Simulation summary

r2SCAN0 predicts that the erbium silicide ErSi2 (space group P6/mmm, hexagonal) has a cell length a of 4.039 Å and a c-axis lattice parameter of 3.890 Å. Measurements on it find a = 3.799, c = 4.089 Å (AlB2 type).

HSE gives the copper hydride CuH (space group P63mc, hexagonal) a computed min. direct gap of 2.47 eV.

revPBE+D3 predicts that cristobalite-type BPO4 (space group I-4) (remark: of the electrons alone, at long wavelengths) has a RI of 1.63 and a birefringence δ of 0.0123. As measured, it has a refractive index of 1.597 (high-cristobalite type, at 589 nm, mean index) and a size of the birefringence of 0.0052 (at 1014 nm).

B3LYP gives fluorite CeO2 (remark: without LO-TO splitting) a highest-frequency Γ mode without LO–TO splitting of 437 1/cm. Experimentally, it has a highest zone-centre phonon of 464 cm⁻¹ (cubic fluorite, ceramic, 300 K, Raman scattering).

HSE06+D3 predicts that double perovskite Ba2NiWO6 has a formation energy per atom of -2.6 eV atom⁻¹.

RPBE predicts that the zirconium tungsten oxide ZrW2O8 (space group P213, cubic) has a cell length a of 9.363 Å. Experiment gives it a = 9.155 Å (302 K, diffraction).

optB88-vdW predicts that low-temperature argyrodite Ag8SnSe6 (remark: it relaxed far from the starting structure) has a cell length a of 8.110 Å, a cell length b of 7.846 Å and a c-axis lattice parameter of 11.086 Å. When it is measured, a = 11.07 Å (β', 298 K, on the paper's own axes).

BLYP predicts that the Mn-Ni compound MnNi (space group P4/mmm, tetragonal) has a cell volume per atom of 12 Å^3/atom. Experiment gives MnNi (P4/mmm) a volume of 11.89 Å³/atom (diffraction).